formula & space group & method & B0 [GPa] & observed \\
\hline
Hf5Mg & P-62m & DFT (r2SCAN) & 98 & - \\
CrZrTi2S6 & R3 & DFT (r2SCAN) & 89 & - \\
ZnNi2Zr & Fm-3m & DFT (r2SCAN) & 160 & - \\
Ag2Pd2Ca7 & Imm2 & DFT (r2SCAN) & 35 & - \\
Zr2As & Pnma & DFT (r2SCAN) & 129 & - \\
TaCrAgS4 & Imma & DFT (r2SCAN) & 83 & - \\
In2Y6ON & Fm-3m & DFT (r2SCAN) & 89 & - \\
Ca2IrPdP2 & Pmc21 & DFT (r2SCAN) & 96 & - \\
C8H5NO8U & C2/c & r²SCAN+rVV10 & 29 & - \\
chalcopyrite AlAgS2 & - & DFT (r2SCAN) & 70 & - \\
RuMg23Y6 & Fm-3m & DFT (r2SCAN) & 43 & - \\
AgSr & Cmcm & DFT (r2SCAN) & 30 & - \\
FeZnCu4Ge2S8 & Amm2 & DFT (r2SCAN) & 83 & - \\
InSm2Ge2 & P4/mbm & DFT (r2SCAN) & 71 & - \\
post-perovskite IrCaO3 & - & DFT (r2SCAN) & 180 & bulk modulus = 181 GPa (single crystal, single-crystal compression to 8 GPa) \\
Ti3Mn5Ca7SrO23 & P1 & r²SCAN+U & 168 & - \\
InLiK2As2 & Cmce & r²SCAN+rVV10 & 29 & - \\
IrRuY2Ge2 & Pmc2_1 & DFT (r2SCAN) & 137 & - \\
Ta2Se3 & P21/m & DFT (r2SCAN) & 72 & - \\
IrGd6O12 & R-3 & DFT (r2SCAN) & 148 & - \\
AlPdY2 & P4/mmm & DFT (r2SCAN) & 77 & - \\
weberite-type NbPr3O7 & - & DFT (r2SCAN) & 136 & - \\
CuZrP2 & P4/nmm & DFT (r2SCAN) & 141 & - \\
MgIn5S8 & F-43m & DFT (r2SCAN) & 67 & - \\
beta-MgSO4 & - & DFT (r2SCAN) & 77 & MgSO4 (Cmcm): bulk modulus = 64.11 GPa (neutron powder diffraction to 6.4 GPa at room temperature) \\
LiMg3P3O11 & Pnma & DFT (r2SCAN) & 93 & - \\
ordered Ba0.125Sr0.125Ca0.75 & P-6m2 & DFT (r2SCAN) & 15 & - \\
CrMo4V5 & P4/mmm & DFT (r2SCAN) & 202 & - \\
Sr8PdPt2 & C2/m & DFT (r2SCAN) & 24 & - \\
YScAg2 & P4/mmm & DFT (r2SCAN) & 80 & - \\
AgCuY3 & Cmcm & DFT (r2SCAN) & 62 & - \\
Pt4Y3Ba8O18 & Pm-3m & DFT (r2SCAN) & 106 & - \\